DFT results

formula & symmetry & system & method & remark & result & experiment \\
\hline
La$_{2}$S$_{2}$Te & I4/mmm & - & PBEsol & - & harmonic average of the effective mass of holes over crystal directions 0.341 m_e & - \\
Mo3ReS8 & Pmm2 & under biaxial strain of -2% in the (010) plane & PBE+D3(BJ) & - & average volume per atom 16.6 Å3/atom & - \\
O$_{4}$PV & Cmmm & - & PBE+U & - & magnetic moment per atom 0.00 μ_B/atom & - \\
cubic Cs$_{3}$Sb & Fm$\bar{3}$m & - & HSE03 & - & calculated E$_{gap}$ 1.03 eV & band gap 1.6 eV (DO3) \\
RuCo2Ni2Si10 & R-3m & +1% biaxial strain in the (0001) plane & SevenNet-0 (machine-learned potential) & - & average volume per atom 13.6 Å3/atom & - \\
WZ AlAs & - & - & WC & - & calculated E$_{gap}$ 1.61 eV & AlAs (F-43m): band gap 2.16 eV (298 K) \\
L12 Ag$_{3}$Au & Pm$\bar{3}$m & - & PBEsol & without LO-TO splitting & highest phonon wavenumber at q = 0 (without LO–TO splitting) 172 cm^-1 & - \\
GeO$_{4}$Si & P2$_{1}$/c & +2.25% biaxial strain in the (001) plane & PBE & - & average volume per atom 9.2 Å3/atom & - \\
GeSb$_{2}$Te$_{4}$ & - & ultrathin sheet, on the lattice of SnSb2Te4 & PBE & - & average distance from each atom to its closest neighbor 3.028 Å; geometric thickness (center to center of the outermost atoms) 10.71 Å; average Ge-site bond length (6 nearest neighbors) 3.031 Å & - \\
Cs2NaAlF6 & Fm-3m & on the lattice of Cs2NaFeF6 & LDA & - & bulk modulus 44 GPa & - \\
N$_{4}$TaTiW$_{2}$ & P3m1 & at 4.5 GPa & r2SCAN & - & density of states within about 0.2 eV of the Fermi energy 0.477 states/eV per atom & - \\
CGe$_{2}$Si$_{2}$Sn & P3m1 & at 2 GPa & PBEsol & - & average volume per atom 16.8 Å3/atom & - \\
zincblende NNb & - & - & r2SCAN+rVV10 & doubtful: it includes the strain energy of another functional's geometry & relative energy vs. the wurtzite polymorph 41.57 meV per atom & - \\
Na2PbSnO4 & P-6m2 & - & PBE & - & a-axis length 4.021 Å; length of lattice vector c 9.467 Å; ρ 5.460 g cm⁻³; average distance from each atom to its closest neighbor 2.189 Å; shortest Pb–neighbor distance in the first coordination shell 2.322 Å; maximum distance from Pb to its first-shell neighbors 2.322 Å & - \\
Al$_{6}$As$_{2}$N$_{3}$P & Cm & - & PET-OMAD-S (machine-learned potential) & - & average volume per atom 15.3 Å3/atom & - \\
MgZn7O8 & Pm & - & r2SCAN+D3(BJ) & - & conduction-band effective mass 0.21 m_e & - \\
MgSSe$_{2}$Zn$_{2}$ & P3m1 & - & r2SCAN & - & lowest zone-centre optic mode frequency (negative when imaginary) 49.39 cm^-1; mean electronic dielectric constant ε$_{∞}$ 5.379; mean long-wavelength refractive index 2.319; signed birefringence (n$_{ε}$ − n$_{ω}$) -0.068 & - \\
BaCaTi2O6 & Amm2 & - & PBEsol+U & - & calculated minimum direct energy gap 2.738 eV & - \\
PbSnTe$_{2}$ & P4/mmm & - & PBE & - & isotropic shear modulus μ (Hill approximation) 26.14 GPa; VRH-averaged elastic modulus E 64.32 GPa; elastic stiffness coefficient c$_{11}$ 73.11 GPa; elastic stiffness coefficient c$_{12}$ 42.18 GPa; elastic stiffness coefficient c$_{13}$ 4.05 GPa; elastic stiffness coefficient c$_{33}$ 111.4 GPa & - \\
As$_{2}$Au$_{4}$P$_{2}$PbSi & Amm2 & - & PBEsol & - & average volume per atom 20.3 Å3/atom & - \\
LiAg3I4 & C2/m & - & HSE06 & - & calculated minimum direct energy gap 2.474 eV & - \\
SnReS3Se & P3m1 & at 1 GPa & rVV10 & - & a-axis length 3.614 Å; length of lattice vector c 11.43 Å; ρ 6.163 g cm⁻³; average distance from each atom to its closest neighbor 2.544 Å; shortest Sn–neighbor distance in the first coordination shell 2.588 Å; maximum distance from Sn to its first-shell neighbors 2.694 Å & - \\
Al$_{4}$Cu$_{3}$ & C2/m & - & PBEsol & - & average volume per atom 13.6 Å3/atom & - \\
orthorhombic MgN$_{2}$Si & - & +2.4% uniaxial strain along [010] & r2SCAN & without LO-TO splitting & highest phonon wavenumber at q = 0 (without LO–TO splitting) 964 cm^-1 & unstrained MgN2Si (wurtzite-derived orthorhombic, Pna21): highest zone-centre phonon 1026 cm⁻¹ (powder, Raman) \\